Simulation summary

With DFT-r2SCAN, we obtain for KCuNb₂O₆ (C2/m, monoclinic) a mean atomic volume of 15 A^3/atom.
Calculations on La₃Lu₃Se₇S₂ (P2₁/m, monoclinic) with the study of doping limits (r²SCAN, against HSE06's band edges) yield a p-type pinning level E_pin − E_VBM of -0.29 eV, an n-type pinning energy below the CBM of -0.26 eV and a larger of the doping-limit offsets E_C − E_lim(n) and E_lim(p) − E_V of -0.26 eV.
Calculations on TiNbPd₈ (Amm2, orthorhombic) with DFT-r2SCAN yield a mean atomic volume of 15 A^3/atom.
With DFT-r2SCAN, we obtain for AlMoReO₈ (Cm, monoclinic) a ΔH_f of -2.2 eV/atom.
Calculations on V₅Pt (P-3m1, trigonal) with DFT-PBE yield a ΔH_f of -0.3 eV/atom.
Calculations on the (0001) PbBiTcO₇ surface (P-3, trigonal) with r²SCAN+rVV10 yield a semilocal IP of 8.04 eV and an EA (semi-local DFT) of 5.64 eV.
Calculations on Y₄MgNi₂In (Amm2, orthorhombic) with DFT-r2SCAN (remark: the magnetic order is undecided) yield a total magnetic moment per atom of 0.0 μ_B/atom.
Calculations on the HO–Si(NH)–O–Si–H surface dimer under +1.5% strain with DFT-PBE yield a destabilization energy from strain and crowding of 0.62 eV per dimer.
Calculations on the (0001) ThZnPN surface (R-3m, rhombohedral) (atoms: as cut) with r²SCAN+rVV10 yield an IP from the functional used for the slab of 4.16 eV and a χ (same functional as the slab calculation) of 2.83 eV.
With DFT-PBE, we obtain for CsLa₆Bi₃ (I4/mmm, tetragonal) a total magnetic moment per atom of 0.0 μ_B/atom.
Calculations on Pt/Pd/Re(0001), 150 °C with RPBE yield a minimum exchange energy with the second layer of -0.18 eV.
Calculations on ordered Cs₀.₅Li₀.₅Br (P4/nmm, tetragonal) with an optimally tuned hybrid (PBE-based, with a spin-orbit correction) yield a calculated energy difference ΔE_g between the smallest direct and fundamental band gaps using the optimally tuned (OT) hybrid of 0.17 eV.
Calculations on the S-bridged dimer NC-Si-S-Si-F (ε = −0.5%) with DFT-PBE yield a destabilization energy from strain and crowding of 0.75 eV per dimer.
With DFT-HSE06, we obtain for Li3ScBr6 (C2) a mean atomic volume of 26 A^3/atom.
With DFT-HSE06, we obtain for ZnMoO₄ (zinc molybdate) (P2/c, monoclinic) a calculated band gap E_g of 3.5 eV. Experiment gives it a band gap of 3.17 eV (powder, diffuse reflectance).
With DFT-r2SCAN, we obtain for ScRh3B2 (P6/mmm) a mass per unit volume of 8.27 g/cm^3, a ΔE vs. competing phases of 23 meV per atom, an atomization energy per atom of 6.14 eV/atom and a Fermi-level density of states of 0.40 per eV per atom.
Calculations on PbI₂ (lead iodide) (Pnnm, orthorhombic) with r²SCAN+rVV10 yield a mass per unit volume of 5.84 g/cm^3, a ΔE vs. competing phases of 42 meV per atom and an atomization energy per atom of 2.69 eV/atom. As measured, PbI2 (P-3m1) has a cohesive energy of 2.02 eV per atom (heats of formation). As measured, PbI2 (hexagonal, layered, P-3m1) has a density of 6.2 g/cm³.
With DFT-r2SCAN, we obtain for RhPtGa₃ (P3m1, trigonal) a mean atomic volume of 16 A^3/atom.
With LDA, we obtain for WC on 2.8 nm HfO2 and 0.4 nm SiO2, oxygen plane with 1 N, contact plane with 2 Pt and 1 Ru a V_th of 0.153 V, a log₁₀ of the gate current density J_g of -5.96 A/cm², a sheet carrier concentration in the channel of 9.25 10¹²/cm², a gate effective work function of 4.36 eV and an ideal work of adhesion of 3.74 J/m2.
With DFT-r2SCAN, we obtain for LaRhO₃ (lanthanum rhodate) (R-3c, rhombohedral) a mean atomic volume of 12 A^3/atom. Experiment gives LaRhO3 (Pnma) a volume of 12.43 Å³/atom (294 K, diffraction).
Calculations on calcite-type AlBO3 (R-3c) with r²SCAN+U, scaled to measurement yield a Mn⁴⁺ ²E line position calculated with r²SCAN+U of 1.79 eV.
Calculations on Ba₂Pt₂Cd (Immm, orthorhombic) with DFT-PBE yield a mass per unit volume of 9.24 g/cm^3, an atomization energy per atom of 3.77 eV/atom and a Fermi-level density of states of 0.68 per eV per atom.
With DFT-PBE, we obtain for La2Tl (P63/mmc) a mass per unit volume of 8.07 g/cm^3, a ΔE vs. competing phases of 20 meV per atom, an atomization energy per atom of 3.79 eV/atom and a Fermi-level density of states of 1.75 per eV per atom.
With r²SCAN+rVV10, we obtain for K₃SbI (C2/m, monoclinic) a mass per unit volume of 2.78 g/cm^3, a ΔE vs. competing phases of 71 meV per atom and an atomization energy per atom of 2.35 eV/atom.